magnesium ditantalate in #146 by r²SCAN -> V/N 12 Å3/atom [lab value: MgTa2O6 (P42/mnm): volume 11.38 Å³/atom (diffraction)]
SrScTi3SiN3 in Cmcm, (010) surface by r²SCAN -> work function 2.5 eV
OsAlSb in Cmce, (201) surface by r2SCAN+rVV10 -> work function 4.4 eV
chromic anhydride in #40 by r2SCAN+rVV10 -> crystal density 3.02 g/cm³, energy above the convex hull of competing phases 43 meV per atom, cohesive energy Ec 4.73 eV atom⁻¹ [lab value: density 2.81 g/cm³ (orthorhombic), cohesive energy 1733.6 kJ/mol (standard enthalpy of atomisation at 298 K)]
AlCu7 in #225 by r²SCAN -> crystal density 8.32 g/cm³, energy above the convex hull of competing phases 9 meV per atom, cohesive energy Ec 3.95 eV atom⁻¹, DOS at the Fermi level 0.25 per eV per atom
Cu3SbS3 (100) in #62 by r2SCAN+rVV10 -> VBM depth below vacuum 5.2 eV
KCu2PS4 in Pmn21 by HSE06 -> calculated VBM–CBM gap 2.6 eV
Al5Si4C4N5 in #156, gap: HSE06, wavelength: 589, thickness: 500 by r2SCAN+rVV10 -> calculated Kane energy EP of the lowest direct interband transition 0.02 eV
BiK3O in #11, hydrogen interstitial by r2SCAN+rVV10, against HSE06's band edges -> deepest defect transition level, from the nearer of the VBM and CBM 0.42 eV, donor level below the CBM 0.85 eV, acceptor ionization energy 0.42 eV, ΔE_form(H_i, q = +1) at the VBM 0.58 eV
zinc tantalate in #162 by r²SCAN -> shear elastic modulus 57 GPa, Young's modulus (Y) 153 GPa
PtCa3O6 in #148, neutral oxygen vacancy by r²SCAN -> change in total supercell magnetisation on introducing a vacancy -2 μ_B
PtNiGeSi in #31, slab: large by r²SCAN -> r2SCAN adsorption energy difference (H2O minus NH3) 0.46 eV
Pt2CoGa in I4/mmm by OFR2 -> E_f -0.4 eV atom⁻¹
TaSnS3 in #2 by r2SCAN+rVV10 -> crystal density 5.94 g/cm³, energy above the convex hull of competing phases 20 meV per atom, cohesive energy Ec 5.13 eV atom⁻¹, DOS at the Fermi level 0.32 per eV per atom
LuBaKH6 (11-22) in #187 by r2SCAN+rVV10 -> E_surf 0.6 J/m^2
Hf5Y2La3N10 in #12 by r²SCAN -> calculated VBM–CBM gap 0.0 eV